Simulation summary

formula & symmetry & system & theory & remark & result & measured \\
\hline
orthorhombic SrZnO₂ & Pnma, No. 62 & temp. 600 K & r2SCAN meta-GGA & - & κL,a 2.7 W/m·K; κ_lat (b axis) 3.2 W/m·K; c-axis phonon thermal conductivity kph 2.1 W/m·K & - \\
triclinic Y₃AuS₆ & P1̄, No. 2 & temp. 300 K & r2SCAN meta-GGA & - & lattice thermal conductivity 3.8 W/m·K; isotopically pure lattice thermal conductivity 3.8 W/m·K; lattice thermal conductivity at a crystallite size of 100 nm 2.3 W/m·K; lattice thermal diffusivity αL 2.3 mm²/s; heat capacity at constant volume (Cv) 1.64 MJ/(m³ K); heat-capacity-weighted mean anharmonic linewidth relative to frequency (%) 2.2 & - \\
Mn3Sn2 & Pnma & at 600 K & r2SCAN meta-GGA & metallic, and in good metals electrons carry most of the heat; by PBEsol, their part is 5.6 W/(m K) at 300 K; the lattice part leaves out scattering by electrons, so may be too high & κL,a 1.1 W/m·K; κ_lat (b axis) 1.1 W/m·K; c-axis phonon thermal conductivity kph 1.1 W/m·K & - \\
Ta2NiRuSn2 & I-42d & at 600 K & r2SCAN meta-GGA & - & κL,a 6.4 W/m·K; κ_lat (b axis) 6.4 W/m·K; c-axis phonon thermal conductivity kph 5.9 W/m·K & - \\
CdSnSbP & Cc & at 300 K & r²SCAN+rVV10 & - & lattice thermal conductivity 6.2 W/m·K; isotopically pure lattice thermal conductivity 6.3 W/m·K; lattice thermal conductivity at a crystallite size of 100 nm 2.6 W/m·K; lattice thermal diffusivity αL 4.7 mm²/s; heat capacity at constant volume (Cv) 1.32 MJ/(m³ K); heat-capacity-weighted mean anharmonic linewidth relative to frequency (%) 1.1 & - \\
K3AuSn4 & Pmmn & at 300 K & r2SCAN meta-GGA & - & κL,a 0.39 W/m·K; κ_lat (b axis) 0.39 W/m·K; c-axis phonon thermal conductivity kph 1.1 W/m·K & - \\
monoclinic ScAlO₃ & P2₁/m, No. 11 & temp. 300 K & r2SCAN meta-GGA & - & lattice thermal conductivity 29 W/m·K; isotopically pure lattice thermal conductivity 29 W/m·K; lattice thermal conductivity at a crystallite size of 100 nm 15 W/m·K; lattice thermal diffusivity αL 12 mm²/s; heat capacity at constant volume (Cv) 2.43 MJ/(m³ K); heat-capacity-weighted mean anharmonic linewidth relative to frequency (%) 1.0 & - \\
rhombohedral RbSmO₂ & R3̄m, No. 166 & temp. 600 K & r2SCAN meta-GGA & - & lattice thermal conductivity 2.9 W/m·K; isotopically pure lattice thermal conductivity 2.9 W/m·K; lattice thermal conductivity at a crystallite size of 100 nm 2.5 W/m·K; lattice thermal diffusivity αL 1.3 mm²/s; heat capacity at constant volume (Cv) 2.21 MJ/(m³ K); heat-capacity-weighted mean anharmonic linewidth relative to frequency (%) 5.3 & - \\
monoclinic Ca₂W₃O₈ & Cm, No. 8 & temp. 300 K & r²SCAN+U & - & κL,a 7.3 W/m·K; κ_lat (b axis) 11 W/m·K; c-axis phonon thermal conductivity kph 13 W/m·K & - \\
orthorhombic BiSeBr & Pnma, No. 62 & temp. 300 K & r²SCAN+rVV10 & - & lattice thermal conductivity 1.0 W/m·K; isotopically pure lattice thermal conductivity 1.1 W/m·K; lattice thermal conductivity at a crystallite size of 100 nm 0.83 W/m·K; lattice thermal diffusivity αL 0.77 mm²/s; heat capacity at constant volume (Cv) 1.36 MJ/(m³ K); heat-capacity-weighted mean anharmonic linewidth relative to frequency (%) 3.2 & - \\
tetragonal La₂MnAgAs₂O₂ & P4̄m2, No. 115 & temp. 600 K & r2SCAN meta-GGA & metallic, and in good metals electrons carry most of the heat; the lattice part leaves out scattering by electrons, so may be too high & lattice thermal conductivity 1.6 W/m·K; isotopically pure lattice thermal conductivity 1.6 W/m·K; lattice thermal conductivity at a crystallite size of 100 nm 1.4 W/m·K; lattice thermal diffusivity αL 0.79 mm²/s; heat capacity at constant volume (Cv) 2.07 MJ/(m³ K); heat-capacity-weighted mean anharmonic linewidth relative to frequency (%) 7.1 & - \\
TmFeO3 & Pnma & at 300 K & r²SCAN+U & - & lattice thermal conductivity 5.0 W/m·K; isotopically pure lattice thermal conductivity 5.0 W/m·K; lattice thermal conductivity at a crystallite size of 100 nm 3.3 W/m·K; lattice thermal diffusivity αL 1.7 mm²/s; heat capacity at constant volume (Cv) 2.99 MJ/(m³ K); heat-capacity-weighted mean anharmonic linewidth relative to frequency (%) 2.6 & - \\
monoclinic BaCrSe₂F & P2₁/m, No. 11 & temp. 600 K & r2SCAN meta-GGA & - & κL,a 1.1 W/m·K; κ_lat (b axis) 1.9 W/m·K; c-axis phonon thermal conductivity kph 0.74 W/m·K & - \\
Hf2NiRuSb2 & I-42d & at 300 K & r2SCAN meta-GGA & - & κL,a 12 W/m·K; κ_lat (b axis) 12 W/m·K; c-axis phonon thermal conductivity kph 11 W/m·K & - \\
trigonal InSiSe₃ & P3̄1m, No. 162 & temp. 300 K & r²SCAN+rVV10 & - & lattice thermal conductivity 3.4 W/m·K; isotopically pure lattice thermal conductivity 3.4 W/m·K; lattice thermal conductivity at a crystallite size of 100 nm 2.0 W/m·K; lattice thermal diffusivity αL 2.2 mm²/s; heat capacity at constant volume (Cv) 1.52 MJ/(m³ K); heat-capacity-weighted mean anharmonic linewidth relative to frequency (%) 1.8 & - \\
CaMo2O4 & Fd-3m & at 600 K & r²SCAN+U & - & lattice thermal conductivity 6.3 W/m·K; isotopically pure lattice thermal conductivity 6.4 W/m·K; lattice thermal conductivity at a crystallite size of 100 nm 4.7 W/m·K; lattice thermal diffusivity αL 2.2 mm²/s; heat capacity at constant volume (Cv) 2.84 MJ/(m³ K); heat-capacity-weighted mean anharmonic linewidth relative to frequency (%) 1.9 & - \\
trigonal PdTiTeO₆ & P3̄1c, No. 163 & temp. 300 K & r2SCAN meta-GGA & - & lattice thermal conductivity 8.9 W/m·K; isotopically pure lattice thermal conductivity 9.0 W/m·K; lattice thermal conductivity at a crystallite size of 100 nm 5.5 W/m·K; lattice thermal diffusivity αL 3.4 mm²/s; heat capacity at constant volume (Cv) 2.61 MJ/(m³ K); heat-capacity-weighted mean anharmonic linewidth relative to frequency (%) 1.6 & - \\
orthorhombic Li₄GeO₄ & Cmcm, No. 63 & temp. 300 K & r2SCAN meta-GGA & - & κL,a 9.9 W/m·K; κ_lat (b axis) 8.9 W/m·K; c-axis phonon thermal conductivity kph 12 W/m·K & - \\
Sr2SmNbO6 & P21/c & at 300 K & r2SCAN meta-GGA & - & κL,a 2.2 W/m·K; κ_lat (b axis) 2.2 W/m·K; c-axis phonon thermal conductivity kph 2.1 W/m·K & - \\
monoclinic Ca₅SnSe₆ & C2/m, No. 12 & temp. 600 K & r²SCAN+rVV10 & - & κL,a 2.3 W/m·K; κ_lat (b axis) 2.2 W/m·K; c-axis phonon thermal conductivity kph 2.3 W/m·K & - \\
rhombohedral CuZnF₆ & R3̄, No. 148 & temp. 300 K & r2SCAN meta-GGA & metallic, and in good metals electrons carry most of the heat; the lattice part leaves out scattering by electrons, so may be too high & κL,a 5.0 W/m·K; κ_lat (b axis) 5.0 W/m·K; c-axis phonon thermal conductivity kph 7.3 W/m·K & - \\
monoclinic Mg₃Nb₂O₈ & C2/m, No. 12 & temp. 300 K & r2SCAN meta-GGA & - & κL,a 11 W/m·K; κ_lat (b axis) 11 W/m·K; c-axis phonon thermal conductivity kph 10 W/m·K & - \\
tetragonal BaSe₃ & P4̄2₁m, No. 113 & temp. 300 K & r²SCAN+rVV10 & - & lattice thermal conductivity 1.3 W/m·K; isotopically pure lattice thermal conductivity 1.3 W/m·K; lattice thermal conductivity at a crystallite size of 100 nm 1.0 W/m·K; lattice thermal diffusivity αL 0.93 mm²/s; heat capacity at constant volume (Cv) 1.42 MJ/(m³ K); heat-capacity-weighted mean anharmonic linewidth relative to frequency (%) 2.8 & thermal conductivity = 1.07 W/(m K) (polycrystal, 295 K, total thermal conductivity of a semiconductor) \\
inverse trirutile V₂WO₆ & - & temp. 300 K & r²SCAN+U & - & κL,a 12 W/m·K; κ_lat (b axis) 12 W/m·K; c-axis phonon thermal conductivity kph 8.2 W/m·K & - \\
orthorhombic BaLa₂O₄ & Cmcm, No. 63 & temp. 300 K & r2SCAN meta-GGA & - & lattice thermal conductivity 3.3 W/m·K; isotopically pure lattice thermal conductivity 3.3 W/m·K; lattice thermal conductivity at a crystallite size of 100 nm 2.7 W/m·K; lattice thermal diffusivity αL 1.7 mm²/s; heat capacity at constant volume (Cv) 2.01 MJ/(m³ K); heat-capacity-weighted mean anharmonic linewidth relative to frequency (%) 4.3 & - \\
rhombohedral MgIn₂HfO₆ & R3, No. 146 & temp. 600 K & r2SCAN meta-GGA & - & κL,a 3.6 W/m·K; κ_lat (b axis) 3.6 W/m·K; c-axis phonon thermal conductivity kph 3.7 W/m·K & - \\
monoclinic Y₄C₇ & P2₁/c, No. 14 & temp. 300 K & r2SCAN meta-GGA & - & lattice thermal conductivity 6.4 W/m·K; isotopically pure lattice thermal conductivity 6.4 W/m·K; lattice thermal conductivity at a crystallite size of 100 nm 4.2 W/m·K; lattice thermal diffusivity αL 3.1 mm²/s; heat capacity at constant volume (Cv) 2.06 MJ/(m³ K); heat-capacity-weighted mean anharmonic linewidth relative to frequency (%) 1.4 & - \\
triclinic ZnGa₂Se₃S & P1, No. 1 & temp. 600 K & r2SCAN meta-GGA & - & lattice thermal conductivity 4.6 W/m·K; isotopically pure lattice thermal conductivity 4.6 W/m·K; lattice thermal conductivity at a crystallite size of 100 nm 2.7 W/m·K; lattice thermal diffusivity αL 2.6 mm²/s; heat capacity at constant volume (Cv) 1.74 MJ/(m³ K); heat-capacity-weighted mean anharmonic linewidth relative to frequency (%) 2.2 & - \\
Nb5Ge3 & I4/mcm & at 600 K & r2SCAN meta-GGA & metallic, and in good metals electrons carry most of the heat; by r2SCAN, their part is 21 W/(m K) at 300 K; the lattice part leaves out scattering by electrons, so may be too high & κL,a 6.6 W/m·K; κ_lat (b axis) 6.6 W/m·K; c-axis phonon thermal conductivity kph 5.0 W/m·K & - \\
Zr2N2S & P63/mmc & at 300 K & r2SCAN meta-GGA & - & lattice thermal conductivity 19 W/m·K; isotopically pure lattice thermal conductivity 20 W/m·K; lattice thermal conductivity at a crystallite size of 100 nm 12 W/m·K; lattice thermal diffusivity αL 8.5 mm²/s; heat capacity at constant volume (Cv) 2.21 MJ/(m³ K); heat-capacity-weighted mean anharmonic linewidth relative to frequency (%) 0.81 & - \\
trigonal BiPdSbO₆ & P3̄1c, No. 163 & temp. 300 K & r2SCAN meta-GGA & - & κL,a 7.8 W/m·K; κ_lat (b axis) 7.8 W/m·K; c-axis phonon thermal conductivity kph 5.6 W/m·K & - \\
CuMg2InS4 & I-42m & at 600 K & r2SCAN meta-GGA & - & κL,a 3.9 W/m·K; κ_lat (b axis) 3.9 W/m·K; c-axis phonon thermal conductivity kph 2.9 W/m·K & - \\